Simulation summary

The (001) face of Na3HoCl6 [P21/c] (20.1-Å-thick slab) was studied in GGA-PBEsol, where its ionization potential equals 6.36 eV.

Within MACE-MPA-0 (machine-learned potential), ordered YTe0.5S0.5 [R3m] is found to have a lowest optical phonon at the zone centre (negative if imaginary) of 111.8 cm⁻¹.

Within HSE03, ordered Y2Si0.5Ge0.5S [I-4m2] is found to have a calculated band gap of 0.00 eV.

Pt3CuAl2 [P4/mmm] was studied in r²SCAN, where its lattice constant a equals 2.841 Å and its lattice constant c equals 10.41 Å.

When In0.5Al0.5P (alloy, F-43m) is measured, the smallest direct gap is 2.69 eV (film, 5 K). Neutral P on the In site in ordered In0.5Al0.5P [P-4m2] (cell size N_atoms = 32) was studied in HSE06@PBE, where its calculated widest gap near the Fermi level equals 0.840 eV and its calculated gap between filled and empty levels equals 0.634 eV.

Within GGA-PBEsol, Cd substituting for Mg in MgGd3O [R-3m] (1 in 6) is found to have a substitution energy of -0.63 eV.

The (10-10) face of Mg4AuZn3 [R-3m] (5.3-Å-thick slab) was studied in HSE06, where its calculated band gap equals 0.00 eV.

A neutral In interstitial in CuIn2Bi2 [C2/c] (30-atom cell, μi = μi(pure element)) was studied in HSE06 (remark: doubtful: it includes the strain energy of another functional's geometry), where its formation energy equals 1.12 eV.

Within GGA-PBEsol, Li5AgO4 [C2/m] is found to have a median energy of the optical transitions of 4.256 eV.

Neutral Sc on the Au site in Sc4AuZnGa2 [R-3m] (32-atom cell, μi = μi(pure element)) was studied in optB88-vdW (remark: doubtful: it includes the strain energy of another functional's geometry), where its formation energy equals 2.08 eV.

In at the Mo position (site 4 of 4) in ordered MoS1.75Te0.25 [P3m1] (1 out of 12) was studied in vdW-DF2, where its calculated gap between filled and empty levels equals 0.000 eV.

Within r²SCAN, WRu2Pt [Cmcm] is found to have a formation energy of -0.25 eV per atom.

Within r2SCAN+rVV10, the (11-20) face of Co3Cu4 [R3m] (3.7-Å-thick slab) (remark: doubtful: it includes the strain energy of another functional's geometry) is found to have a surface energy of 2.41 J/m².

Within HISS, the (10-11) surface of LaY4Al2 [R-3m] (4.5 Å film) is found to have a density of states within about 0.2 eV of the Fermi level of 1.045 states/eV per atom.

MoTlOCl4 [C2] was studied in MS-PBEl, where its net magnetic moment equals 0.14 μB per atom.

The (010) face of ZrPdSn [Pnma] (9.0-Å-thick slab) was studied in GGA-PBEsol, where its mean distance to the nearest neighbour equals 2.710 Å, its distance between the film's outermost nuclei equals 7.304 Å and its shortest distance between two atoms equals 2.579 Å.